{"formula": "tetragonal MgCdZn2Se4", "sg": "P-42m", "xc": "DFT-r2SCAN", "density [g/cm3]": 4.833, "average nearest-neighbor distance [angstrom]": 2.504, "lattice constant a [angstrom]": 5.823, "cell parameter along the c axis [angstrom]": 5.911, "average Se-site bond length (4 nearest neighbors) [angstrom]": 2.536}
{"formula": "trigonal Hg2Zn", "sg": "P-3m1", "xc": "DFT-PBEsol", "density [g/cm3]": 12.64, "average nearest-neighbor distance [angstrom]": 2.771, "lattice constant a [angstrom]": 3.345, "cell parameter along the c axis [angstrom]": 6.325, "average Hg-site bond length (12 nearest neighbors) [angstrom]": 3.126}
{"formula": "orthorhombic GaAl3P3N", "sg": "Amm2", "xc": "DFT-HSE06", "density [g/cm3]": 3.007, "average nearest-neighbor distance [angstrom]": 2.143, "lattice constant a [angstrom]": 3.712, "cell length b [angstrom]": 7.405, "cell parameter along the c axis [angstrom]": 10.35, "average N-site bond length (4 nearest neighbors) [angstrom]": 2.070}
{"formula": "Ga4Bi3As", "sg": "R3m", "xc": "DFT-r2SCAN", "density [g/cm3]": 6.865, "average nearest-neighbor distance [angstrom]": 2.635, "lattice constant a [angstrom]": 4.376, "cell parameter along the c axis [angstrom]": 42.92, "average Bi-site bond length (4 nearest neighbors) [angstrom]": 2.717}
{"formula": "orthorhombic PtAg2Cu", "sg": "Cmmm", "xc": "DFT-r2SCAN", "density [g/cm3]": 12.79, "average nearest-neighbor distance [angstrom]": 2.737, "lattice constant a [angstrom]": 5.474, "cell length b [angstrom]": 7.952, "cell parameter along the c axis [angstrom]": 2.829, "average Ag-site bond length (12 nearest neighbors) [angstrom]": 2.793}
{"formula": "V4GaC2P", "sg": "P-6m2", "xc": "DFT-r2SCAN", "density [g/cm3]": 5.973, "average nearest-neighbor distance [angstrom]": 2.159, "lattice constant a [angstrom]": 2.992, "cell parameter along the c axis [angstrom]": 11.78, "average Ga-site bond length (12 nearest neighbors) [angstrom]": 2.844}
{"formula": "InGaAlSbP4", "sg": "Pm", "xc": "DFT-r2SCAN", "density [g/cm3]": 4.074, "average nearest-neighbor distance [angstrom]": 2.415, "lattice constant a [angstrom]": 6.709, "cell length b [angstrom]": 3.972, "cell parameter along the c axis [angstrom]": 7.651, "conventional unit-cell parameter β [deg]": 114.0}
{"formula": "trigonal ZrWSeTe3", "sg": "P3m1", "xc": "r2SCAN+rVV10", "density [g/cm3]": 7.554, "average nearest-neighbor distance [angstrom]": 2.746, "lattice constant a [angstrom]": 3.673, "cell parameter along the c axis [angstrom]": 13.87, "average W-site bond length (6 nearest neighbors) [angstrom]": 2.749}
{"formula": "Hf2Ti2CN3", "sg": "Pmmm", "xc": "DFT-r2SCAN", "density [g/cm3]": 9.703, "average nearest-neighbor distance [angstrom]": 2.189, "lattice constant a [angstrom]": 3.127, "cell length b [angstrom]": 4.425, "cell parameter along the c axis [angstrom]": 6.268, "average Ti-site bond length (6 nearest neighbors) [angstrom]": 2.214}
{"formula": "monoclinic AlIn2BNP3", "sg": "Cm", "xc": "DFT-r2SCAN", "density [g/cm3]": 4.329, "average nearest-neighbor distance [angstrom]": 2.038, "lattice constant a [angstrom]": 11.93, "cell length b [angstrom]": 3.698, "cell parameter along the c axis [angstrom]": 6.569, "conventional unit-cell parameter β [deg]": 97.80}
{"formula": "trigonal ZrMoC", "sg": "P31m", "xc": "DFT-r2SCAN", "density [g/cm3]": 7.682, "average nearest-neighbor distance [angstrom]": 2.181, "lattice constant a [angstrom]": 5.454, "cell parameter along the c axis [angstrom]": 5.015, "average Zr-site bond length (3 nearest neighbors) [angstrom]": 2.297}
{"formula": "rhombohedral MgAl2B6", "sg": "R-3m", "xc": "DFT-r2SCAN", "density [g/cm3]": 3.052, "average nearest-neighbor distance [angstrom]": 1.956, "lattice constant a [angstrom]": 5.231, "cell parameter along the c axis [angstrom]": 9.859, "Al–neighbour distance averaged over the 12 closest atoms [angstrom]": 2.395, "Mg–neighbour distance averaged over the 12 closest atoms [angstrom]": 2.398}
{"formula": "monoclinic silicon diselenide (SiSe2)", "sg": "P21/c", "xc": "HSE06+D3", "density [g/cm3]": 3.715, "average nearest-neighbor distance [angstrom]": 2.272, "lattice constant a [angstrom]": 6.671, "cell length b [angstrom]": 8.284, "cell parameter along the c axis [angstrom]": 6.184, "conventional unit-cell parameter β [deg]": 103.3, "observed": "SiSe2 (phase not stated): density 3.665 g/cm³"}
{"formula": "tetragonal AgBS2", "sg": "I-42d", "xc": "DFT-r2SCAN", "density [g/cm3]": 4.712, "average nearest-neighbor distance [angstrom]": 2.100, "lattice constant a [angstrom]": 5.491, "cell parameter along the c axis [angstrom]": 8.545, "average B-site bond length (4 nearest neighbors) [angstrom]": 1.950}
{"formula": "hexagonal SrPt3Al2", "sg": "P6/mmm", "xc": "DFT-PBEsol", "density [g/cm3]": 11.21, "average nearest-neighbor distance [angstrom]": 2.667, "lattice constant a [angstrom]": 5.621, "cell parameter along the c axis [angstrom]": 3.937, "average Sr-site bond length (18 nearest neighbors) [angstrom]": 3.369, "observed": "a = 5.663, c = 3.894 Å (293 K, diffraction)"}
{"formula": "rhombohedral zinc selenide (ZnSe)", "sg": "R3m", "xc": "DFT-r2SCAN", "density [g/cm3]": 5.268, "average nearest-neighbor distance [angstrom]": 2.453, "lattice constant a [angstrom]": 4.001, "cell parameter along the c axis [angstrom]": 49.24, "average Se-site bond length (4 nearest neighbors) [angstrom]": 2.454, "observed": "ZnSe (phase not stated): density 5.28 g/cm³ (4 K)"}
{"formula": "cubic AgAlC4N4", "sg": "P-43m", "xc": "DFT-r2SCAN", "density [g/cm3]": 1.681, "average nearest-neighbor distance [angstrom]": 1.343, "lattice constant a [angstrom]": 6.180, "average Al-site bond length (4 nearest neighbors) [angstrom]": 1.962}
{"formula": "tetragonal Rh2Co4AlGa5", "sg": "I4/mmm", "xc": "DFT-r2SCAN", "density [g/cm3]": 9.230, "average nearest-neighbor distance [angstrom]": 2.490, "lattice constant a [angstrom]": 4.111, "cell parameter along the c axis [angstrom]": 17.40, "average Rh-site bond length (14 nearest neighbors) [angstrom]": 2.733}
{"formula": "LaCuAl", "sg": "P-62m", "xc": "DFT-r2SCAN", "density [g/cm3]": 5.941, "average nearest-neighbor distance [angstrom]": 2.830, "lattice constant a [angstrom]": 7.295, "cell parameter along the c axis [angstrom]": 4.175, "Cu-site bond distance averaged over the first neighbor shell [angstrom]": 2.900}
{"formula": "monoclinic AgPCO", "sg": "P21/m", "xc": "r2SCAN+D3(BJ)", "density [g/cm3]": 3.627, "average nearest-neighbor distance [angstrom]": 1.610, "lattice constant a [angstrom]": 4.333, "cell length b [angstrom]": 5.843, "conventional unit-cell parameter β [deg]": 99.62, "P-site bond distance averaged over the first neighbor shell [angstrom]": 1.665}
{"formula": "monoclinic AgAu5In", "sg": "Cm", "xc": "DFT-r2SCAN", "density [g/cm3]": 15.93, "average nearest-neighbor distance [angstrom]": 2.902, "lattice constant a [angstrom]": 9.406, "cell length b [angstrom]": 4.087, "cell parameter along the c axis [angstrom]": 6.600, "conventional unit-cell parameter β [deg]": 97.24}
{"formula": "tetragonal AgMg2InO4", "sg": "I-42m", "xc": "DFT-r2SCAN", "density [g/cm3]": 5.038, "average nearest-neighbor distance [angstrom]": 2.036, "lattice constant a [angstrom]": 4.776, "cell parameter along the c axis [angstrom]": 9.689, "average Mg-site bond length (4 nearest neighbors) [angstrom]": 1.984}
{"formula": "CaHN", "sg": "Ama2", "xc": "DFT-HSE06", "density [g/cm3]": 2.767, "average nearest-neighbor distance [angstrom]": 1.503, "Ca–neighbour distance averaged over the 4 closest atoms [angstrom]": 2.450}
{"formula": "trigonal CrGa2O4", "sg": "P-3m1", "xc": "r2SCAN+rVV10", "density [g/cm3]": 5.343, "average nearest-neighbor distance [angstrom]": 1.912, "lattice constant a [angstrom]": 3.156, "cell parameter along the c axis [angstrom]": 9.205, "O-site bond distance averaged over the first neighbor shell [angstrom]": 1.971}
{"formula": "monoclinic AlGaSTe2", "sg": "Cc", "xc": "DFT-r2SCAN", "density [g/cm3]": 4.330, "average nearest-neighbor distance [angstrom]": 2.385, "lattice constant a [angstrom]": 7.213, "cell length b [angstrom]": 12.04, "cell parameter along the c axis [angstrom]": 7.215, "conventional unit-cell parameter β [deg]": 109.9}
{"formula": "tetragonal indium niobate (InNbO4)", "sg": "I-4m2", "xc": "DFT-r2SCAN", "density [g/cm3]": 5.389, "average nearest-neighbor distance [angstrom]": 2.007, "lattice constant a [angstrom]": 3.891, "cell parameter along the c axis [angstrom]": 11.06, "average In-site bond length (6 nearest neighbors) [angstrom]": 2.196}
{"formula": "hexagonal CaNi", "sg": "P63/mmc", "xc": "DFT-r2SCAN", "density [g/cm3]": 3.784, "average nearest-neighbor distance [angstrom]": 2.610, "lattice constant a [angstrom]": 4.677, "cell parameter along the c axis [angstrom]": 4.575, "average Ca-site bond length (6 nearest neighbors) [angstrom]": 2.933}
{"formula": "antiperovskite Cr3GaN", "xc": "DFT-r2SCAN", "density [g/cm3]": 7.237, "average nearest-neighbor distance [angstrom]": 2.059, "lattice constant a [angstrom]": 3.803, "average Cr-site bond length (2 nearest neighbors) [angstrom]": 1.902, "observed": "a = 3.876 Å (perovskite)"}
{"formula": "monoclinic ZrTi2Pt3GeSi2", "sg": "Cm", "xc": "DFT-HSE06", "density [g/cm3]": 9.443, "average nearest-neighbor distance [angstrom]": 2.527, "lattice constant a [angstrom]": 13.97, "cell length b [angstrom]": 4.208, "cell parameter along the c axis [angstrom]": 5.960, "conventional unit-cell parameter β [deg]": 115.2}
{"formula": "monoclinic Cu2Al2SeS3", "sg": "Pm", "xc": "DFT-r2SCAN", "density [g/cm3]": 3.033, "average nearest-neighbor distance [angstrom]": 2.195, "lattice constant a [angstrom]": 5.702, "cell length b [angstrom]": 5.975, "cell parameter along the c axis [angstrom]": 5.727, "conventional unit-cell parameter β [deg]": 91.69}
{"formula": "trigonal HgZn2SeTe2", "sg": "P3m1", "xc": "DFT-r2SCAN", "density [g/cm3]": 6.410, "average nearest-neighbor distance [angstrom]": 2.592, "lattice constant a [angstrom]": 4.320, "cell parameter along the c axis [angstrom]": 10.67, "average Hg-site bond length (4 nearest neighbors) [angstrom]": 2.781}
{"formula": "tetragonal AuCuHgSnS4", "sg": "I-4", "xc": "DFT-r2SCAN", "density [g/cm3]": 6.467, "average nearest-neighbor distance [angstrom]": 2.372, "lattice constant a [angstrom]": 5.728, "cell parameter along the c axis [angstrom]": 11.08, "average Sn-site bond length (4 nearest neighbors) [angstrom]": 2.449}